Computed values

## monoclinic Cu2GeSe3 [Cm]
HSE06 results
ΔHf: -0.26 eV/atom
expt.: Cu2GeSe3 (Cc): formation enthalpy -170 kJ/mol, or -0.3 eV per atom (at 298 K, by electromotive force measurements)

## Ga2Te2ClBr [P1], P1 order
r²SCAN+D4 results
ΔHf: -0.77 eV/atom

## zinc blende BeS, biaxially strained by +1.5% in the (111) plane, cell otherwise fixed
optPBE-vdW results
reciprocal of the direction-averaged inverse hole effective mass: 0.514 m_e
strain energy per atom: 4.615 meV/atom
avg. in-plane stress (+ = tension): 3.344 GPa

## monoclinic C8H18As2O4 [C2/m]
rVV10 results
remark: doubtful
reciprocal of the direction-averaged inverse hole effective mass: 3.537 m_e

## monoclinic Au5Si [C2/m]
SevenNet-l3i5 (machine-learned potential) results
min. optical phonon freq. at Γ (imag. as negative): 41.31 cm^-1

## monoclinic CH8AsN3O4 [P21/c], under 2 GPa pressure
HSE06+D3 results
longest N–neighbour distance in the first coordination sphere: 1.016 Å
volume change: -7.975 %

## hexagonal ordered Zr1.5Ti1.5Ga [P-6m2], in the unit cell of Zr3Ti3Sn2
PBEsol+DMFT results
largest lasting magnetic moment of any d shell in the paramagnetic regime: 0.279 Bohr magnetons
maximum equal-time d-shell moment: 1.677 Bohr magnetons
quasiparticle mass enhancement: 1.213

## CdSc2O4 [P-42m]
DD-r²SCANH results
calculated bandgap: 5.33 eV

## triclinic C28H30O2S2 [P-1]
SCC-DFTB+LJ (tight binding) results
calculated minimum direct band gap: 1.675 eV

## tetragonal Ag2F12Mg [P-4m2]
r²SCAN+D3(BJ) results
electron effective mass: 0.90 m_e

## tetragonal Ag3Ba2S2Se2 [I4/mmm]
PET-MAD-S 1.6 (machine-learned potential) results
remark: without LO-TO splitting
maximum zone-center phonon frequency (no LO-TO splitting): 382 cm^-1

## monoclinic C3H5AuIN [P21/m]
SevenNet-l3i5+D3(BJ) (machine-learned potential) results
remark: doubtful: it relaxed to a cell whose proportions differ from the given one's by over 8%
ΔHf: -0.09 eV/atom

## hexagonal Al3FeGa3Mg2 [P-62m]
PBEsol+DMFT results
largest lasting magnetic moment of any d shell in the paramagnetic regime: 0.385 Bohr magnetons
maximum equal-time d-shell moment: 1.661 Bohr magnetons
quasiparticle mass enhancement: 1.207

## trigonal Al2In4N3P3 [P3m1], in the unit cell of In4Al2N3As3
r²SCAN results
average distance from each atom to its closest neighbor: 2.230 Å
average of the 4 shortest interatomic distances from the P site: 2.469 Å

## Ga4NAs2Sb [R3m]
PBEsol results
cell volume per atom: 21.1 Å^3/atom

## FeSi-type RhSn, under 3 GPa pressure
BEEF-vdW results
DOS within ~0.2 eV of EF: 0.313 states/eV per atom

## rhombohedral Co6Mo7 [R-3m], uniaxial [1-100] strain of +4.5%
r²SCAN results
cell volume per atom: 13.1 Å^3/atom

## cubic CrCuPt6 [Fm-3m], under 6 GPa pressure
PBEsol results
remark: doubtful
DOS within ~0.2 eV of EF: 1.083 states/eV per atom

## rhombohedral AuNi [R-3m]
LDA results
ΔHf: 0.24 eV/atom

## tetragonal CoNb2O6 [P42/mnm]
r²SCAN+rVV10 results
magnetic moment: 0.33 μ_B/atom

## tetragonal BPt3Sr [P4mm], in the unit cell of CaPt3B
SCAN results
DOS within ~0.2 eV of EF: 0.336 states/eV per atom

## Sn2Ta2SSe7 [P3m1], -0.8% biaxial strain in the (0001) plane
r²SCAN+D3(BJ) results
DOS within ~0.4 eV of EF: 0.316 states/eV per atom
strain energy per atom: 1.578 meV/atom
avg. in-plane stress (+ = tension): -1.320 GPa

## orthorhombic Cs2SiZn [Cmcm], biaxial ε∥ = -3%, (001) plane
PBEsol results
cell volume per atom: 34.8 Å^3/atom

## rhombohedral Hg2S5Se2Zn5 [R3m]
r²SCAN results
density: 5.588 g cm⁻³
average distance from each atom to its closest neighbor: 2.378 Å
a: 3.962 Å
unit cell dimension c: 68.63 Å
average of the 4 shortest interatomic distances from the Hg site: 2.543 Å